At the r2SCAN meta-GGA level, HgNa3 [#225] shows a volume per atom of 27.4 A^3/atom.

At the PBE0 level, BFMg2O3 [#62] shows a volume per atom of 9.7 A^3/atom. Experiment gives it a volume of 9.69 Å³/atom (diffraction).

At the r2SCAN meta-GGA level, NaPSr [#189] shows a volume per atom of 25.3 A^3/atom.

According to r2SCAN meta-GGA, δ-WN [P-6m2] has a volume per atom of 10.2 A^3/atom. Experimentally, WN (P-6m2) has a volume of 10.23 Å³/atom (diffraction).

At the DFT (PBE) level, CsInO2 [#122] shows a volume per atom of 21.9 A^3/atom.

At the r2SCAN+rVV10 level, PtS2 [#227] shows a volume per atom of 20.4 A^3/atom. Experiment gives PtS2 (P-3m1) a volume of 18.26 Å³/atom (diffraction).

At the DFT (PBE) level, La4Mo2O9 [I-4] shows a volume per atom of 16.2 A^3/atom.

At the r2SCAN meta-GGA level, Na3O4V [#215] shows a volume per atom of 14.7 A^3/atom.

According to r2SCAN+rVV10, I2OTi2 [#139] has a volume per atom of 23.9 A^3/atom.

At the r2SCAN+rVV10 level, skutterudite-type NiSb3 shows a volume per atom of 23.9 A^3/atom.

According to r2SCAN+rVV10, ClGe [#164] has a volume per atom of 27.9 A^3/atom.

At the r2SCAN meta-GGA level, CdF6InLi [#163] shows a volume per atom of 13.0 A^3/atom.

According to r2SCAN+rVV10, AlO3P [#148] has a volume per atom of 11.5 A^3/atom.

According to r2SCAN meta-GGA, Zr6Ta3Mo2C9 [R-3m] (no spin) has a volume per atom of 12.8 A^3/atom.

At the r2SCAN meta-GGA level, Cs3Mn4Fe2Sb6 [C2/m] shows a volume per atom of 31.3 A^3/atom.

According to r2SCAN meta-GGA, Al2NiTm5 [#140] has a volume per atom of 23.7 A^3/atom.

According to DFT (PBE), BaCs2EuI6 [#146] has a volume per atom of 57.7 A^3/atom.

According to r2SCAN+rVV10, BiI3 [#193] has a volume per atom of 44.2 A^3/atom. Measurements on BiI3 (R-3) find a volume of 42.23 Å³/atom (diffraction).

According to DFT (PBE), Cl2CuNa [#122] has a volume per atom of 24.6 A^3/atom.

According to r2SCAN meta-GGA, C2LiNbSc2 [#194] has a volume per atom of 16.1 A^3/atom.

At the DFT (PBE) level, K2O2Pd [#71] shows a volume per atom of 16.9 A^3/atom.

At the r2SCAN meta-GGA level, I3La [#63] shows a volume per atom of 41.5 A^3/atom.

At the r2SCAN+U level, Fe2LaO6Sr [#150] shows a volume per atom of 11.8 A^3/atom.

At the r2SCAN meta-GGA level, AsTh [#225] shows a volume per atom of 27.1 A^3/atom. Experimentally, it has a volume of 26.62 Å³/atom (diffraction).